Computed values

PBEsol run on m-HfO2, -1.5% equibiaxial strain in (001) finished: lattice constant a = 5.023 angstrom, cell length b = 5.097 angstrom, cell parameter along the c axis = 5.337 angstrom, ρ = 10.37 g/cm³, average nearest-neighbour interatomic distance = 2.051 angstrom, shortest bond length from Hf to its first coordination sphere = 2.016 angstrom; vs experimental value: HfO2 (P21/c): a = 5.116, b = 5.172, c = 5.295 Å (on the paper's own axes); unstrained HfO2 (monoclinic, baddeleyite type, P21/c): density = 10.108 g/cm³ (298 K, X-ray density)
PBEsol run on Cr3Si [Fm-3m] finished: lattice constant a = 5.651 angstrom, ρ = 6.776 g/cm³, average nearest-neighbour interatomic distance = 2.447 angstrom, shortest bond length from Cr to its first coordination sphere = 2.447 angstrom, distance from Cr to its farthest first-shell neighbor = 2.447 angstrom; vs experimental value: Cr3Si (A15, Pm-3n): density = 6430 kg/m³, or 6.43 g/cm³
PBE run on ordered Hf0.25Zr0.75N [P4/mmm] finished: lattice constant a = 3.241 angstrom, cell parameter along the c axis = 9.156 angstrom, ρ = 8.776 g/cm³, average nearest-neighbour interatomic distance = 2.273 angstrom
PBE run on BaSrTi2O6 [P4/mmm], at 3 GPa finished: lattice constant a = 5.610 angstrom, cell parameter along the c axis = 3.960 angstrom, ρ = 5.551 g/cm³, average nearest-neighbour interatomic distance = 2.144 angstrom
PBEsol run on Ga2AlN3 [Cm], +3% biaxial strain in the (100) plane finished: lattice constant a = 11.43 angstrom, cell length b = 3.253 angstrom, cell parameter along the c axis = 7.718 angstrom, ρ = 5.025 g/cm³, average nearest-neighbour interatomic distance = 1.935 angstrom, shortest bond length from Ga to its first coordination sphere = 1.955 angstrom
PBEsol run on stannite-type Cu2CoSiS4, at 5 GPa finished: lattice constant a = 5.031 angstrom, cell parameter along the c axis = 10.18 angstrom, ρ = 4.413 g/cm³, average nearest-neighbour interatomic distance = 2.165 angstrom, shortest bond length from Cu to its first coordination sphere = 2.211 angstrom, distance from Cu to its farthest first-shell neighbor = 2.211 angstrom; vs experimental value: Cu2CoSiS4 (I-42m) at ambient pressure: a = 5.269, c = 10.336 Å (295 K, powder XRD); Cu2CoSiS4 (tetragonal, I-42m) at ambient pressure: density = 3.96 g/cm³ (calculated from X-ray cell)
PBEsol run on Cu6FeGeS8 [F-43m], at 10 GPa finished: lattice constant a = 10.04 angstrom, ρ = 5.030 g/cm³, average nearest-neighbour interatomic distance = 2.154 angstrom, shortest bond length from S to its first coordination sphere = 2.085 angstrom, distance from S to its farthest first-shell neighbor = 2.205 angstrom, volumetric strain = -9.017 %
r2SCAN run on ordered Cd0.5Mg0.5CS3 [R-3], +0.5% equibiaxial strain in (0001) finished: lattice constant a = 5.969 angstrom, cell parameter along the c axis = 18.77 angstrom, ρ = 3.037 g/cm³, average nearest-neighbour interatomic distance = 1.896 angstrom, shortest bond length from Mg to its first coordination sphere = 2.596 angstrom, distance from Mg to its farthest first-shell neighbor = 2.596 angstrom
PBEsol run on α-NaVO3 finished: lattice constant a = 10.65 angstrom, cell length b = 9.540 angstrom, cell parameter along the c axis = 5.898 angstrom, ρ = 2.873 g/cm³, average nearest-neighbour interatomic distance = 1.815 angstrom, ∠(a, c) of the conventional cell = 109.8 °; vs experimental value: a = 10.543, b = 9.458, c = 5.876 Å (powder XRD, on the paper's own axes), density = 2.91 g/cm³ (α, monoclinic, single crystal, directly measured)
PBEsol run on ordered Ga0.5Al0.5P [P3m1], ε_[1-100] = +2%, uniaxial finished: lattice constant a = 3.904 angstrom, cell parameter along the c axis = 6.318 angstrom, ρ = 3.201 g/cm³, average nearest-neighbour interatomic distance = 2.368 angstrom, shortest bond length from Ga to its first coordination sphere = 2.369 angstrom, distance from Ga to its farthest first-shell neighbor = 2.385 angstrom
PBE+U run on Bi2Cr4O9 [Pbam] finished: lattice constant a = 7.867 angstrom, cell length b = 8.456 angstrom, cell parameter along the c axis = 6.234 angstrom
PBE+D3(BJ) run on SbAs7 [Pm] finished: lattice constant a = 6.676 angstrom, cell length b = 3.852 angstrom, cell parameter along the c axis = 7.198 angstrom, ρ = 6.099 g/cm³, average nearest-neighbour interatomic distance = 2.562 angstrom, ∠(a, c) of the conventional cell = 108.1 °
PBEsol run on hexagonal FeGe finished: lattice constant a = 4.900 angstrom, cell parameter along the c axis = 3.979 angstrom, ρ = 7.737 g/cm³, average nearest-neighbour interatomic distance = 2.443 angstrom, shortest bond length from Fe to its first coordination sphere = 2.441 angstrom, distance from Fe to its farthest first-shell neighbor = 2.450 angstrom; vs experimental value: a = 5.002, c = 4.055 Å
PBEsol run on LaCu2AlO4 [C2/m] finished: lattice constant a = 11.33 angstrom, cell length b = 3.286 angstrom, cell parameter along the c axis = 5.935 angstrom, ρ = 5.422 g/cm³, average nearest-neighbour interatomic distance = 1.892 angstrom, ∠(a, c) of the conventional cell = 98.15 °
PBEsol run on AuSbSSe [R3m], at 2 GPa finished: lattice constant a = 4.014 angstrom, cell parameter along the c axis = 22.88 angstrom, ρ = 6.707 g/cm³, average nearest-neighbour interatomic distance = 2.391 angstrom, shortest bond length from Se to its first coordination sphere = 2.368 angstrom, distance from Se to its farthest first-shell neighbor = 2.368 angstrom
PBE run on Ni9Al3C [P4/mmm] finished: lattice constant a = 3.708 angstrom, cell parameter along the c axis = 10.53 angstrom, ρ = 7.122 g/cm³, average nearest-neighbour interatomic distance = 2.238 angstrom, shortest bond length from Ni to its first coordination sphere = 1.854 angstrom, distance from Ni to its farthest first-shell neighbor = 2.622 angstrom